Calculated properties

Calculations on Si3C (space group P31m) with PBEsol yield a cell volume per atom of 14.7 Å^3/atom.

With MACE-MPA-0 (machine-learned potential), we obtain for NiSbO2 (space group C2221) (remark: doubtful: it relaxed to a cell whose proportions differ from the given one's by over 8%) a cell volume per atom of 16.0 Å^3/atom.

With r²SCAN0, we obtain for delafossite ScCuO2 (space group R-3m) ((11-20) biaxial strain, ε = +1%) a cell volume per atom of 12.8 Å^3/atom. Experimentally, unstrained ScCuO2 (R-3m) has a volume of 12.75 Å³/atom (diffraction).

Calculations on Tl2LiIrCl6 (space group I4/m) with HSE06 yield a cell volume per atom of 24.5 Å^3/atom.

Calculations on Ni3Sn (space group P63/mmc) ((10-10) biaxial strain, ε = +1.6%) with HSE06 yield a cell volume per atom of 12.7 Å^3/atom. Experimentally, unstrained Ni3Sn (P63/mmc) has a volume of 12.89 Å³/atom (diffraction).

Calculations on CuCdSn2Sb4 (space group I-4) with rev-vdW-DF2 yield a cell volume per atom of 33.6 Å^3/atom.

Calculations on V2CP MAX phase with MACE-MPA-0 (machine-learned potential) yield a cell volume per atom of 10.9 Å^3/atom.

With PET-OMat-S (machine-learned potential), we obtain for AlB3P2As2 (space group P3m1) ((0001) biaxial strain, ε = -2%) a cell volume per atom of 14.2 Å^3/atom.

With r2SCAN, we obtain for MgAl2Se4 (space group I-4) a cell volume per atom of 25.6 Å^3/atom.

With MACE-MPA-0 (machine-learned potential), we obtain for CoRh2Zn (space group P4/mmm) a cell volume per atom of 13.4 Å^3/atom.

With LDA, we obtain for ordered PbSi0.5Ge1.5 (space group Cm) a cell volume per atom of 25.9 Å^3/atom.

Calculations on Na3LaO3 (space group Pm-3m) with r²SCAN0 yield a cell volume per atom of 16.2 Å^3/atom.

Calculations on NaAuBaTeSe (space group P2) with PET-OMat-S (machine-learned potential) yield a cell volume per atom of 34.0 Å^3/atom.

Calculations on Rb4AuI3 (space group Cmmm) (2 GPa) with r²SCAN+D4 yield a cell volume per atom of 42.3 Å^3/atom.

With MACE-MPA-0 (machine-learned potential), we obtain for K2H2S (space group C2/c) a cell volume per atom of 23.6 Å^3/atom.

Calculations on Rb2PdH6 (space group Fm-3m) (ε_[110] = -1.6%, uniaxial) with PBEsol yield a cell volume per atom of 16.7 Å^3/atom.

Calculations on ordered Cd0.5Hg0.5Te (space group Pmn21) with r2SCAN yield a cell volume per atom of 37.3 Å^3/atom.

Calculations on SrCuTeF (space group P4/nmm) with rev-vdW-DF2 yield a cell volume per atom of 20.9 Å^3/atom.

With AM05, we obtain for ZnScZr2 (space group P4mm) a cell volume per atom of 20.3 Å^3/atom.

With mBEEF, we obtain for Cd2Zn2S3Se (space group Amm2) a cell volume per atom of 23.6 Å^3/atom.

Calculations on K2TaNbO6 (space group R3m) with PET-OMAD-S (machine-learned potential) yield a cell volume per atom of 12.7 Å^3/atom.

With SG4, we obtain for In3GaAs3Bi (space group R3m) a cell volume per atom of 28.9 Å^3/atom.

With r2SCAN, we obtain for BiSbIn2O6 (space group Pmn21) (+1% uniaxial strain along [001]) a cell volume per atom of 13.7 Å^3/atom.

Calculations on scheelite-type YVO4 (space group I41/a) with OFR2 yield a cell volume per atom of 11.6 Å^3/atom. As measured, YVO4 (I41/amd) has a volume of 13.28 Å³/atom (diffraction).

Calculations on LaZn4In (space group Cmmm) with SOGGA yield a cell volume per atom of 18.7 Å^3/atom.

With OFR2, we obtain for Nb6PtSn (space group Pm-3) a cell volume per atom of 17.6 Å^3/atom.

Calculations on NaBeAs (space group P4/nmm) with mBEEF yield a cell volume per atom of 17.0 Å^3/atom. Experimentally, NaBeAs (P63/mmc) has a volume of 18.85 Å³/atom (diffraction).

Calculations on CuVO3 (space group Cmcm) with PET-OMat-S (machine-learned potential) yield a cell volume per atom of 14.3 Å^3/atom.

With SOGGA11, we obtain for BaCaCuAl (space group R3m) a cell volume per atom of 38.8 Å^3/atom.

With PBEsol, we obtain for B35 iron germanide (ε_[1-100] = -1.2%, uniaxial) a cell volume per atom of 13.7 Å^3/atom. In experiments on unstrained FeGe (P213), the volume is 12.89 Å³/atom (diffraction).

Calculations on ordered GaP0.2As0.2Sb0.6 (space group R3m) (ε_[11-20] = +1.5%, uniaxial) with r²SCAN+D4 yield a cell volume per atom of 25.7 Å^3/atom.

With LDA, we obtain for 2H-tungsten diselenide (0.5 GPa) a cell volume per atom of 19.3 Å^3/atom. When WSe2 (P63/mmc) at ambient pressure is measured, the volume is 20.15 Å³/atom (diffraction).